First-principles data

[r²SCAN] Ta4MoCr (space group P4/mmm), neutral missing Mo atom (VMo), 24-atom cell: average outward breathing displacement of the defect's nearest neighbours = -0.028 Å, maximum host-atom displacement Δr_max = 0.036 Å
[PBEsol] CuO2Br (space group R-3m), (11-20) surface, 7.9 Å film: theoretical energy gap = 0.00 eV
[HSE06] Nb2Te3 (space group C2/m), (010) facet, 3.6 Å film (remark: doubtful: it includes the strain energy of another functional's geometry): surface formation energy = 0.63 J/m²
[r²SCAN] Ti3Ni2 (space group P4/mmm), (110) surface, 8.4 Å film: work function = 3.93 eV
[PBEsol] BaIrRhO6 (space group P312): electronic DOS in a window of about ±0.4 eV centered on the Fermi energy = 0.640 states/eV per atom
[PBEsol+DMFT] Hf2NbCr2C5 (space group R3m), neutral missing Nb atom (VNb), 40-atom cell: maximum dynamically screened moment of a d shell in the paramagnetic state = 0.902 μ_B, largest unscreened (instantaneous) d-shell local moment = 2.061 μ_B
[MACE-MPA-0 (machine-learned potential)] HfOsAs (space group P31m), neutral Os vacancy, 27-atom cell, from the pure elements: defect formation energy = -0.04 eV
[optPBE-vdW] RbCdSbBr3Cl3 (space group P1) (remark: doubtful: it relaxed to a cell whose proportions differ from the given one's by over 8%): volume per atom = 34.2 Å^3/atom
[mBEEF] La3Pt2NiZn3 (space group P-62m), neutral missing Pt atom (VPt), 27-atom cell: electronic DOS in a window of about ±0.4 eV centered on the Fermi energy = 0.679 states/eV per atom
[r²SCAN] Pd2Au3Sn2 (space group C2/m): theoretical energy gap = 0.00 eV
[HSE06] NaCaLuH6 (space group P-6): theoretical widest band gap in the vicinity of the Fermi level = 4.226 eV, theoretical electronic gap between occupied and empty levels = 4.226 eV
[r2SCAN+SOC] CrBr2 (space group P4_2/mnm), (001) facet, 3.7 Å film: surface formation energy = 0.24 J/m²
[HSE06] Zr5Te4 (space group I4/m), Fe atom occupying a Zr lattice site (FeZr) (12-fold site), 1 in 15: energy of substitution = 1.12 eV
[HSE06] ZnTe (space group F-43m), S substituting for Te, 12.5% S: theoretical widest band gap in the vicinity of the Fermi level = 1.622 eV, theoretical electronic gap between occupied and empty levels = 1.622 eV [experiment: undoped ZnTe (F-43m): band gap 2.26 eV]
[PBEsol] Sc8CAs3S3 (space group R-3m), Si atom occupying an As lattice site (SiAs), 1 in 6: energy of substitution = 1.61 eV
[HSE06] Cu2ZnI4 (space group I-42m): theoretical minimum direct energy gap = 3.074 eV [experiment: Cu2ZnI4 (I-42m): band gap 3.1 eV (film, optical absorption)]
[HSE06] Sc4InC2S (space group P-6m2), Zn atom occupying an In lattice site (ZnIn), 1 in 4: electronic DOS in a window of about ±0.4 eV centered on the Fermi energy = 0.209 states/eV per atom
[r²SCAN] SrAu5Zn (space group I-4m2), (100) surface, 7.1 Å film: mean nearest-neighbor separation = 2.758 Å, film thickness (nucleus to nucleus) = 5.937 Å, smallest interatomic separation = 2.607 Å
[HISS] BaRuIrAs2 (space group I-4m2), (100) facet, 8.2 Å film: electronic DOS in a window of about ±0.2 eV centered on the Fermi energy = 0.314 states/eV per atom
[HSE06] TiMoMn4 (space group F-43m): electronic DOS in a window of about ±0.4 eV centered on the Fermi energy = 0.839 states/eV per atom
[PBEsol] ZrTaC2 (space group C2/m), neutral Ta vacancy, 32-atom cell, from the pure elements: defect formation energy = 6.61 eV
[r²SCAN] YAgS2 (space group P-42_1m), (001) facet, 12.2 Å film: surface formation energy = 0.63 J/m²
[r²SCAN] LaCuIrGe2 (space group I-4m2), Pd atom occupying an Ir lattice site (PdIr), 1 in 5: electronic DOS in a window of about ±0.4 eV centered on the Fermi energy = 0.568 states/eV per atom
[PBEsol+D3(BJ)] InTe (space group C2/m), Pb atom occupying an In lattice site (PbIn) (site 2 of 3), 1 in 18 (remark: doubtful: it includes the strain energy of another functional's geometry): energy of substitution = 0.68 eV
[r²SCAN] hexagonal Mn3Ge (space group P63/mmc), Co substituting for Ge, 1 in 6: electronic DOS in a window of about ±0.4 eV centered on the Fermi energy = 0.675 states/eV per atom, DOS spin polarization near E_F = -32.77 %, maximum local spin moment = 3.380 μ_B
[LDA] SrRu2Ge2 (space group I4/mmm): formation energy per atom = -0.50 eV atom⁻¹
[HSE06] TaTcIrAl (space group F-43m), (110) facet, 13.1 Å film: theoretical energy gap = 0.00 eV
[HSE06] NiBiO4 (space group I4_1md), (100) facet, 10.0 Å film: valence band maximum below the vacuum level = 7.74 eV
[HSE06] Ni2AuSn4 (space group R-3m), In atom occupying an Au lattice site (InAu), 1 in 4 (remark: doubtful): energy of substitution = 0.54 eV
[HSE06] Zr4NbN5 (space group R-3m), neutral C at an interstitial site (C_i), 30-atom cell: electronic DOS in a window of about ±0.4 eV centered on the Fermi energy = 0.249 states/eV per atom
[r²SCAN] β-ZnP2 (space group P2_1/c): lattice constant a = 8.810 Å, unit-cell parameter b = 7.264 Å, length of lattice vector c = 7.535 Å [experiment: a = 8.863, b = 7.288, c = 7.56 Å (on the paper's own axes)]
[HSEsol] W2Mo2SSe7 (space group P3m1): theoretical widest band gap in the vicinity of the Fermi level = 1.018 eV, theoretical electronic gap between occupied and empty levels = 1.018 eV